First-principles data

crystal & space group & case & method & remark & result & experimental value \\
\hline
trigonal HgCdMgTe$_3$ & P3m1 & P dopant on a Te site ($\mathrm{P_{Te}}$) (next to 4 Mg), substituted fraction x = 1/24 & DFT (PBEsol) & - & a-axis lattice constant 4.558 angstrom; lattice parameter c 22.35 angstrom; average of the 4 shortest interatomic distances from the doping site 2.468 angstrom; lattice volume change on a per-atom basis -1.536 % & - \\
cubic CoHfSi(110) surface & F$\bar{4}$3m & 10.2 Å slab & rev-vdW-DF2 & doubtful: it includes the strain energy of another functional's geometry & specific surface energy 1.95 J/m² & - \\
cubic Ti$_3$ScN$_4$ & Pm$\bar{3}$m & - & DFT (PBE) & - & theoretical E$_{gap}$ 0.00 eV & - \\
wurtzite-derived beta-GaCuO$_2$ & - & - & HSE06 hybrid DFT & - & theoretical width of the largest electronic gap close to E$_F$ 1.304 eV; theoretical ε(lowest unoccupied) − ε(highest occupied) 1.304 eV & band gap = 1.47 eV (powder, diffuse reflectance absorption edge) \\
monoclinic ordered Sn$_{0.25}$Si$_{0.25}$Ge$_{0.5}$ & Cm & - & r2SCAN meta-GGA & - & elastic-constant Debye temperature T$_D$ 353.2 K & - \\
tetragonal Ga$_5$CoY & P4/mmm & neutral Y monovacancy ($\mathrm{V_{Y}}$), 28-atom supercell, referenced to the pure elements & DFT (PBE) & - & defect formation energy 2.83 eV & - \\
KTiPBr & R3m & - & PET-OMat-S (machine-learned potential) & - & formation energy -0.93 eV per atom & - \\
tetragonal NiTi & P4/mmm & - & MEAM (force field) & doubtful: the cell and its end members may not have kept one structure & enthalpy of mixing ΔH$_{mix}$ with respect to pure Fm$\bar{3}$m titanium and Fm$\bar{3}$m nickel -398.9 meV/atom & - \\
orthorhombic RhRu$_{11}$ & Amm2 & neutral Ru monovacancy ($\mathrm{V_{Ru}}$) (site 8 of 8), 36-atom supercell, Ru-rich conditions & r2SCAN meta-GGA & - & defect formation energy 3.00 eV & - \\
MoW$_2$S$_4$Se$_2$ & - & Fe dopant on a W site ($\mathrm{Fe_{W}}$) (next to 6 S) in a sheet, doped with 16.7% iron & DFT (PBEsol) & doubtful: the moment doesn't fit the electron count, so bands are partly filled on this k-mesh & total spin moment per cell 1.791 Bohr magnetons; largest atomic spin magnetic moment 1.065 Bohr magnetons & - \\
Ge3N4 & P31c & C substituting for N (site 4 of 4), 1 in 16 & DFT-LDA & - & theoretical ε(lowest unoccupied) − ε(highest occupied) 0.679 eV & - \\
rhombohedral ordered Sn$_{0.25}$Ge$_{0.75}$ & R3m & Si dopant on a Ge site ($\mathrm{Si_{Ge}}$) (next to 4 Ge), in-plane biaxial strain of +0.5%, (0001) orientation (pseudocubic {111}), 1-in-21 substitution & DFT (PBEsol) & - & average DOS within approximately ±0.4 eV of the Fermi level 0.086 states/eV per atom & - \\
L10 NiFe & P4/mmm & (101) surface, 8.2 Å film & DFT (PBE) & - & specific surface energy 2.13 J/m² & - \\
TiMoAl6 & C2/m & - & DFT (PBE) & - & average DOS within approximately ±0.4 eV of the Fermi level 0.318 states/eV per atom & - \\
NaAg2Cu3Cl6 & P31m & - & PET-OMat-S (machine-learned potential) & - & atomic volume 23.3 Å³ per atom & - \\
FeSi-type RuSi(001) surface & - & 7.1 Å slab & rSCAN & - & work function Φ 4.79 eV & - \\
WMo3Se4Te4 & Pm & - & optB88-vdW & - & theoretical width of the largest electronic gap close to E$_F$ 0.652 eV; theoretical ε(lowest unoccupied) − ε(highest occupied) 0.652 eV & - \\
tetragonal NbTiHfN$_3$(110) surface & I4mm & 8.7 Å slab & DFT (PBEsol) & - & average nearest-neighbor distance 2.105 angstrom; distance between the top and bottom atomic planes of the slab 6.989 angstrom; shortest interatomic contact 2.025 angstrom & - \\
trigonal Hg$_3$Cd$_3$S$_5$Se & P3m1 & - & r2SCAN meta-GGA & - & a-axis lattice constant 4.214 angstrom; lattice parameter c 20.59 angstrom & - \\
cubic FeTlCs$_2$F$_6$(110) surface & Fm$\bar{3}$m & 13.3 Å slab & DFT (PBE) & doubtful & theoretical E$_{gap}$ 1.16 eV & - \\
trigonal Zn$_2$CdMgO$_4$ & P3m1 & - & HSE06@PBE & - & theoretical width of the largest electronic gap close to E$_F$ 2.059 eV; theoretical ε(lowest unoccupied) − ε(highest occupied) 2.059 eV & - \\
chalcopyrite CdGeAs$_2$(110) surface & I$\bar{4}$2d & 4.2 Å slab & SevenNet-l3i5 (machine-learned potential) & - & specific surface energy 0.40 J/m² & - \\
trigonal W$_2$SSe$_2$Te & P3m1 & neutral Te monovacancy ($\mathrm{V_{Te}}$), 24-atom supercell, referenced to the pure elements & r2SCAN+D3(BJ) & - & defect formation energy 1.88 eV & - \\
alpha-PbO2-type SnO2 & Pbcn & (010) surface, 8.7 Å film & revPBE+D3(BJ) & - & ionization potential 7.11 eV & SnO2 (P42/mnm): ionisation energy = 7.9 eV \\
tetragonal NiPd$_2$IrGe$_2$(001) surface & P$\bar{4}$m2 & 19.3 Å slab & DFT (PBE) & - & average nearest-neighbor distance 2.483 angstrom; distance between the top and bottom atomic planes of the slab 17.15 angstrom; shortest interatomic contact 2.446 angstrom & - \\
tetragonal TaHf$_2$Sr$_3$O$_9$ & P4/mmm & N dopant on an O site ($\mathrm{N_{O}}$) (site 2 of 4), substituted fraction x = 1/18 & DFT (PBEsol) & - & average DOS within approximately ±0.4 eV of the Fermi level 0.108 states/eV per atom & - \\
SiC & C2/m & (100) surface, 10.0 Å film & HSE06 hybrid DFT & - & theoretical E$_{gap}$ 1.56 eV & bulk SiC (4H, P63mc): band gap = 3.26 eV (300 K) \\
trigonal Al$_6$AsP$_5$ & P31m & - & SevenNet-l3i5 (machine-learned potential) & - & formation energy -0.61 eV per atom & - \\
BN & P-6m2 & - & rev-vdW-DF2 & - & m$_e$* 0.85 m₀ & - \\
Au & - & (111) film, about 13 Å thick, with W for the outermost Au & r2SCAN meta-GGA & doubtful & work function Φ 5.31 eV & - \\
rhombohedral Bi$_2$ZnTe$_4$ & R$\bar{3}$m & - & HSE06 hybrid DFT & doubtful: the step to a band edge, which was taken from another method's bands, may not hold here & theoretical E$_g$ (direct) 0.669 eV & - \\
monoclinic GaAl$_2$InAs$_2$Sb$_2$ & Pm & - & PET-OMAD-S (machine-learned potential) & - & bulk elastic modulus 54 GPa & - \\